Simulation summary

| Formula | Symmetry | Case | Theory | Remark | Result | expt. |
|---|---|---|---|---|---|---|
| Cu3TeS3Cl | R3m | biaxial ε_∥ = +0.8%, (0001) plane | PBE | - | calculated energy band gap 0.66 eV | - |
| AlTiO3 | P3m1 | - | PBE | - | total magnetic moment per atom 0.20 μ_B/atom | - |
| Zr2GeSiO8 | I-4 | -2% uniaxial strain along [100] | PET-OMAD-S (machine-learned potential) | - | volume per atom 10.0 Å3/atom | - |
| ZnMnS2 | Cm | - | PBEsol | - | ρ 3.917 g/cm³; average distance from each atom to its closest neighbor 2.309 Å; a-axis lattice constant 6.482 Å; b lattice parameter 3.812 Å; cell length c 6.329 Å; conventional unit-cell parameter β 90.68 degrees | - |
| tetragonal SrCuO2 | - | - | PBE | - | D(E) averaged from about 0.2 eV below to about 0.2 eV above E_F 0.188 states/eV per atom; ⟨v_F⟩ 6.531 10⁵ m/s; G_H 66.18 GPa; isotropic Young's modulus in the Voigt–Reuss–Hill (VRH) scheme 165.4 GPa; C11 237.7 GPa; C12 113.8 GPa | - |
| Sb2STe2 | - | 2D slab | PBE+D3(BJ) | doubtful | ionisation energy 5.70 eV | - |
| zinc-blende cadmium(II) telluride | F-43m | biaxial ε_∥ = +0.5%, (110) plane | Stillinger-Weber (force field) | without LO-TO splitting | highest phonon wavenumber at q = 0 (without LO–TO splitting) 169 1/cm | unstrained CdTe (F-43m): highest zone-centre phonon = 141 cm⁻¹ (Raman scattering) |
| LuInO3 | R-3c | - | r2SCAN | - | direction-averaged hole mass m_h (harmonic mean) 0.843 mₑ | - |
| CsCa4AsO3 | P-6m2 | - | revTPSS | - | calculated energy band gap 1.66 eV | - |
| TaBaSe2 | P-6m2 | - | PBEsol | - | D(E) averaged from about 0.2 eV below to about 0.2 eV above E_F 0.495 states/eV per atom; ⟨v_F⟩ 4.751 10⁵ m/s; intraband plasma frequency ω_p (isotropic average) 4.051 eV; ab-plane unscreened plasma frequency 4.853 eV; bulk resistivity × MFP, directional mean 19.78 10⁻¹⁶ Ω m²; in-plane ρλ product 14.43 10⁻¹⁶ Ω m² | - |
| Al6P5As | P3m1 | using the Ga6P5As cell parameters | HSE06@PBE | - | calculated energy band gap 2.34 eV | - |
| In3Ag5O4 | C2/m | at 5 GPa | r2SCAN | - | D(E) averaged from about 0.4 eV below to about 0.4 eV above E_F 0.236 states/eV per atom | - |
| MoNiSi | F-43m | using the NbNiSi cell parameters | PBEsol | - | average distance from each atom to its closest neighbor 2.431 Å; mean bond length between the Mo site and its 4 nearest neighbours 2.431 Å | - |
| HfVO4 | R-3m | using the HfSnO4 cell parameters | PBEsol | - | average distance from each atom to its closest neighbor 2.164 Å; mean bond length between the V site and its 8 nearest neighbours 2.154 Å | - |
| PtAl4 | Ccce | - | PBEsol | - | ρ 5.785 g/cm³; average distance from each atom to its closest neighbor 2.537 Å; b lattice parameter 11.54 Å; mean bond length between the Pt site and its 8 nearest neighbours 2.555 Å | - |
| ordered GaP0.5As0.5 | R3m | using the In2PAs cell parameters | GFN1-xTB (tight binding) | - | G_H 25.26 GPa; isotropic Young's modulus in the Voigt–Reuss–Hill (VRH) scheme 58.07 GPa; C11 62.46 GPa; C12 11.80 GPa; C13 8.51 GPa; C33 65.96 GPa | - |
| platinum ditelluride | - | 2D slab | PBEsol | - | lowest ω_opt(Γ) (< 0 if imaginary) 130.8 1/cm | - |
| ordered Ta1.5Nb0.5O5 | Amm2 | biaxial ε_∥ = -1.6%, (001) plane | PBEsol | - | a-axis lattice constant 7.026 Å; b lattice parameter 7.035 Å; cell length c 9.589 Å; ρ 5.576 g/cm³; average distance from each atom to its closest neighbor 1.866 Å; shortest Ta–neighbor distance in the first coordination shell 1.862 Å | - |
| wurtzite CdSe | P63mc | - | HSE06@PBE | - | calculated min. direct gap 1.434 eV | band gap = 1.7 eV (300 K) |
| ZnSiN2 | P21/c | -1.5% biaxial strain in the (001) plane, other dimensions held | PBE | doubtful | direction-averaged hole mass m_h (harmonic mean) 1.899 mₑ | - |
| Pt2IrIn | P4/mmm | - | PBEsol | without LO-TO splitting | highest phonon wavenumber at q = 0 (without LO–TO splitting) 199 1/cm | - |
| In2B3Sb5 | R3m | - | PBE | - | D(E) averaged from about 0.2 eV below to about 0.2 eV above E_F 0.466 states/eV per atom | - |
| ilmenite magnesium titanium trioxide | - | - | r2SCAN | doubtful | CBM effective mass 3.67 mₑ | - |
| ordered Al1.5Ga0.5O3 | R-3 | biaxial ε_∥ = +2%, (0001) plane | PBEsol | - | volume per atom 9.1 Å3/atom | - |